formula; space group; experiment; theory; remark; mean atomic volume [Å^3/atom]
NiSi2; Fm-3m; volume 13.17 Å³/atom (diffraction); vdW-DF-cx; -; 13.4
Ca3Zn2P4; C2/m; -; DFT (r2SCAN); -; 20.3
tetragonal BaFe2P2; I4/mmm; volume 18.35 Å³/atom (diffraction); PET-OMAD-S (machine-learned potential); -; 17.3
tetragonal Pt3Ni2Cu; P4/mmm; -; DFT (LDA); doubtful; 12.7